With revPBE0, we obtain for Se2Si [Ibam] a calculated smallest valence-to-conduction band gap at the same k-point of 3.900 eV.

Calculations on Hf4Nb4MgIn [Cmmm] with HSE06 yield a volume of 20 A^3/atom.

When Y2AlSi2 (Immm) is measured, a = 4.05, b = 5.748, c = 8.663 Å (single crystal, single-crystal X-ray diffraction, on the paper's own axes). Calculations on Y2AlSi2 [Immm] with r2SCAN yield a unit cell dimension a of 4.077 Å, a unit cell dimension b of 5.710 Å, a lattice constant c of 8.750 Å, a mass per unit volume of 4.255 g/cc, a mean nearest-neighbor separation of 2.686 Å and a smallest first-neighbour distance of silicon of 2.403 Å.

With EAM (force field), we obtain for TaNiCuAl [F-43m] a lowest zone-centre optic mode frequency (negative when imaginary) of 173.0 cm^-1.

With SevenNet-0+D3(BJ) (machine-learned potential), we obtain for Ga2LuN3 [Imm2] a formation energy of -0.9 eV/atom.

With PBEsol+DMFT, we obtain for Bi2Mn [Pnnm] (lattice fixed to that of MnSb2) a maximum long-time d-shell magnetic moment in the paramagnetic phase of 1.744 Bohr magnetons, a max. d-shell μ_inst of 2.466 Bohr magnetons and a QP mass enhancement of 3.663.

With r2SCAN, we obtain for Ru2PtAl3 [Cmmm] (at 4.5 GPa) (remark: without LO-TO splitting) a highest optical phonon frequency at Γ of 365 cm^-1.

With LDA, we obtain for Al3In3P2Sb4 [P3m1] a volume of 28 A^3/atom.

Calculations on ordered Mg0.2Cd0.8S0.4Se0.6 [R3m] with PBEsol (remark: without LO-TO splitting) yield a highest optical phonon frequency at Γ of 312 cm^-1.

Calculations on ordered In0.5Ga0.5S0.5Se0.5 [P6_3mc] with HSE06+D3(BJ) (remark: without LO-TO splitting) yield a highest optical phonon frequency at Γ of 322 cm^-1.

With HSE06+D3(BJ), we obtain for GeSi3Ta3Te4Zr [Cm] a formation energy of -0.6 eV/atom.

With PET-OMat-S (machine-learned potential), we obtain for TiPtCuIn [F-43m] a lowest zone-centre optic mode frequency (negative when imaginary) of 90.34 cm^-1.